DFT results

1. hexagonal ordered W₀.₅Mo₀.₅Te₂ (space group P6̄m2, hexagonal), biaxially strained by +0.5% in the (0001) plane: rev-vdW-DF2 lattice constant a 3.552 Å, lattice constant c 14.06 Å, density 8.541 g/cm³, mean distance to the nearest neighbour 2.737 Å, shortest distance from Te to its first shell of neighbours 2.735 Å, longest distance from Te to its first shell of neighbours 2.740 Å
2. tetragonal YPd₂Si₂ (space group I4/mmm, tetragonal): DFT-PBE lattice constant a 4.149 Å, lattice constant c 9.995 Å, density 6.908 g/cm³, mean distance to the nearest neighbour 2.550 Å; vs experiment: a = 4.128, c = 9.857 Å (powder, X-ray diffraction)
3. tetragonal Fe₆CoNi₅ (space group P4/mmm, tetragonal), biaxially strained by +1% in the (001) plane: DFT-PBEsol lattice constant a 3.539 Å, lattice constant c 10.40 Å, density 8.760 g/cm³, mean distance to the nearest neighbour 2.474 Å, shortest distance from Fe to its first shell of neighbours 2.467 Å, longest distance from Fe to its first shell of neighbours 2.503 Å
4. tetragonal In₆AlP₇ (space group I4̄m2, tetragonal): DFT (LDA) lattice constant a 4.087 Å, lattice constant c 40.36 Å, density 4.595 g/cm³, mean distance to the nearest neighbour 2.491 Å, shortest distance from Al to its first shell of neighbours 2.392 Å, longest distance from Al to its first shell of neighbours 2.392 Å
5. rhombohedral Sn₂Sb₂Te₅ (space group R3m, rhombohedral), biaxially strained by +2% in the (0001) plane: r2SCAN+rVV10 lattice constant a 4.427 Å, lattice constant c 53.66 Å, density 6.121 g/cm³, mean distance to the nearest neighbour 3.035 Å, shortest distance from Te to its first shell of neighbours 2.987 Å, longest distance from Te to its first shell of neighbours 3.368 Å
6. orthorhombic Li₂ScTa (space group Pmm2, orthorhombic), uniaxial [100] strain of -0.75%: DFT (LDA) lattice constant a 2.697 Å, lattice constant b 5.228 Å, lattice constant c 5.030 Å, density 5.614 g/cm³, mean distance to the nearest neighbour 2.697 Å, shortest distance from Ta to its first shell of neighbours 2.697 Å
7. rhombohedral SnSb₂O₆ (space group R3, rhombohedral): PBE+D3(BJ) lattice constant a 5.635 Å, lattice constant c 14.74 Å, density 5.633 g/cm³, mean distance to the nearest neighbour 2.047 Å, shortest distance from Sn to its first shell of neighbours 2.058 Å, longest distance from Sn to its first shell of neighbours 2.200 Å
8. rhombohedral VMn₂Co₆Pd₃ (space group R3̄m, rhombohedral): DFT-PBE lattice constant a 5.248 Å, lattice constant c 18.85 Å
9. trigonal NbMo₃C₂N₂ (space group P3m1, trigonal), biaxially strained by +2.4% in the (0001) plane: DFT-r2SCAN lattice constant a 2.974 Å, lattice constant c 11.30 Å, density 8.304 g/cm³, mean distance to the nearest neighbour 2.193 Å, shortest distance from Mo to its first shell of neighbours 2.164 Å, longest distance from Mo to its first shell of neighbours 2.273 Å
10. orthorhombic dibismuth triselenide (space group Pnma, orthorhombic), biaxially strained by -0.8% in the (010) plane: PBE+D3(BJ) lattice constant a 11.56 Å, lattice constant b 4.144 Å, lattice constant c 11.34 Å, density 8.007 g/cm³, mean distance to the nearest neighbour 2.815 Å, shortest distance from Se to its first shell of neighbours 2.764 Å; vs experiment: Bi2Se3 (Pnma): a = 11.83, b = 4.09, c = 11.62 Å (diffraction, on the paper's own axes); unstrained Bi2Se3 (hexagonal, R-3m): density 7.5 g/cm³ (298 K)
11. orthorhombic ordered Cd₀.₅Zn₀.₅Sn₂O₅ (space group Amm2, orthorhombic), biaxially strained by -1% in the (010) plane: DFT-r2SCAN lattice constant a 10.44 Å, lattice constant b 3.978 Å, lattice constant c 10.43 Å, density 6.235 g/cm³, mean distance to the nearest neighbour 2.025 Å, shortest distance from Cd to its first shell of neighbours 2.133 Å
12. CoMoS₂Se₂, two-dimensional (2D) nanosheet, uniaxial strain of +1.5% in the sheet plane, transverse to the shortest primitive vector: DFT-PBE lattice constant a 3.124 Å, lattice constant b 5.919 Å, mean distance to the nearest neighbour 2.352 Å, height between the outermost atoms 3.179 Å, shortest distance from Co to its first shell of neighbours 2.265 Å, longest distance from Co to its first shell of neighbours 2.471 Å